Compound & Space group & System & Theory & Remark & Result & lab value \\
\hline
MgHgZn2Te4 & I-4 & Ga substituting for Zn (site 1 of 2), 1 in 8 & DFT (r2SCAN) & - & theoretical widest gap near the Fermi level 1.023 eV; theoretical gap between filled and empty levels 0.000 eV & - \\
tetragonal CrOF$_{3}$ (chromium oxytrifluoride) & P4$_{1}$ & neutral missing O atom, calculated in a cell of 40 atoms & hybrid DFT (HSE06) & - & theoretical widest gap near the Fermi level 2.851 eV; theoretical gap between filled and empty levels 2.851 eV; net spin moment of the cell 10 μB; largest spin moment on one atom 2.435 μB & - \\
ferroelectric LiTaO3 & R3c & Cd substituting for Ta, 1 in 8 & hybrid DFT (HSE06) & - & theoretical widest gap near the Fermi level 3.430 eV; theoretical gap between filled and empty levels 0.000 eV; net spin moment of the cell 1 μB; largest spin moment on one atom 0.397 μB & undoped LiTaO3 (R3c): band gap 4.8 eV \\
VSe$_{2}$ (vanadium(IV) selenide) & - & As substituting for Se in a sheet, 1 out of 24 & hybrid DFT (HSE06) & - & theoretical widest gap near the Fermi level 0.583 eV; net spin moment of the cell 13 μB; largest spin moment on one atom 1.484 μB & - \\
Fr3K2AgSb2 & R-3m & - & DD-r2SCANH & - & theoretical widest gap near the Fermi level 1.647 eV; theoretical gap between filled and empty levels 1.647 eV & - \\
monoclinic MgCdZnSe$_{3}$ & Cm & - & HLE17 & - & theoretical widest gap near the Fermi level 2.307 eV; theoretical gap between filled and empty levels 2.307 eV & - \\
Ni2InTaO6 & R3 & - & DFT (r2SCAN) & - & theoretical widest gap near the Fermi level 2.413 eV; theoretical gap between filled and empty levels 2.413 eV & - \\
ilmenite-type ZnGeO3 & R-3 & Si substituting for Zn, 1 in 8 & hybrid DFT (HSE06) & - & theoretical widest gap near the Fermi level 3.059 eV; theoretical gap between filled and empty levels 1.431 eV & - \\
orthorhombic Ga$_{3}$Al$_{3}$PAs$_{5}$ & Pmm2 & neutral Ga antisite on the As site (next to 4 Al), calculated in a cell of 24 atoms & hybrid DFT (HSE06) & doubtful: the moment doesn't fit the electron count, so bands are partly filled on this k-mesh & theoretical widest gap near the Fermi level 0.386 eV; theoretical gap between filled and empty levels 0.000 eV; net spin moment of the cell 1.5 μB; largest spin moment on one atom 0.281 μB & - \\
monoclinic PbC$_{2}$N$_{2}$S$_{2}$ & C2/c & neutral missing C atom, calculated in a cell of 28 atoms & HISS & - & theoretical widest gap near the Fermi level 2.629 eV; theoretical gap between filled and empty levels 2.629 eV; net spin moment of the cell 2 μB; largest spin moment on one atom 0.576 μB & - \\
tetragonal Sc$_{5}$Al$_{3}$N$_{8}$ & P$\bar{4}$ & - & WC & - & theoretical widest gap near the Fermi level 2.405 eV; theoretical gap between filled and empty levels 2.405 eV & - \\
hexagonal KHBr$_{2}$ & P6$_{3}$/mmc & neutral missing Br atom, calculated in a cell of 32 atoms & r2SCAN+D3(BJ) & - & theoretical widest gap near the Fermi level 2.730 eV; theoretical gap between filled and empty levels 2.730 eV & - \\
LiNbO2 & P63/mmc & Re substituting for Nb, 1 in 8 & vdW-DF-cx & - & theoretical widest gap near the Fermi level 1.057 eV; theoretical gap between filled and empty levels 0.039 eV & - \\
orthorhombic beryllium silicon nitride & - & Te substituting for Be, 1 out of 8 & hybrid DFT (HSE06) & - & theoretical widest gap near the Fermi level 2.131 eV; theoretical gap between filled and empty levels 2.131 eV & - \\
trigonal Pb$_{6}$S$_{2}$Se$_{3}$Te & P$\bar{3}$m1 & - & hybrid DFT (HSE06) & - & theoretical widest gap near the Fermi level 0.826 eV; theoretical gap between filled and empty levels 0.826 eV & - \\
rhombohedral Mg$_{2}$Zn$_{3}$SSe$_{4}$ & R3m & Cd substituting for Mg (site 2 of 2), 1 out of 8 & hybrid DFT (HSE06) & - & theoretical widest gap near the Fermi level 2.631 eV; theoretical gap between filled and empty levels 2.631 eV & - \\
rhombohedral Th$_{3}$N$_{4}$ (trithorium tetranitride) & R$\bar{3}$m & neutral missing Th atom (4-fold site), calculated in a cell of 28 atoms & hybrid DFT (HSE06) & - & theoretical widest gap near the Fermi level 2.627 eV; theoretical gap between filled and empty levels 0.000 eV & undoped Th3N4 (R-3m): band gap 1.7 eV \\
orthorhombic Ga$_{6}$AlP$_{3}$As$_{4}$ & Imm2 & neutral Al antisite on the P site (site 3 of 3), calculated in a cell of 28 atoms & DFT (r2SCAN) & - & theoretical widest gap near the Fermi level 0.829 eV; theoretical gap between filled and empty levels 0.000 eV & - \\
tetragonal Al$_{2}$SiS & I$\bar{4}$2d & - & hybrid DFT (HSE06) & - & theoretical widest gap near the Fermi level 1.750 eV; theoretical gap between filled and empty levels 1.750 eV & - \\
fergusonite lutetium orthoniobate & - & - & hybrid DFT (HSE06) & - & theoretical widest gap near the Fermi level 5.149 eV; theoretical gap between filled and empty levels 5.149 eV & - \\
trigonal SrBeAsH & P3m1 & - & hybrid DFT (HSE06) & - & theoretical widest gap near the Fermi level 2.172 eV; theoretical gap between filled and empty levels 2.172 eV & - \\
tetragonal Cd$_{4}$ZnSeTe$_{4}$ & I$\bar{4}$m2 & - & hybrid DFT (HSE06) & - & theoretical widest gap near the Fermi level 1.464 eV; theoretical gap between filled and empty levels 1.464 eV & - \\
monoclinic double perovskite MgLa$_{2}$HfO$_{6}$ & - & - & DFT (LDA) & - & theoretical widest gap near the Fermi level 4.393 eV; theoretical gap between filled and empty levels 4.393 eV & - \\
triclinic Ge$_{8}$S$_{3}$Se$_{5}$ & P1 & - & rVV10 & - & theoretical widest gap near the Fermi level 1.051 eV; theoretical gap between filled and empty levels 1.051 eV & - \\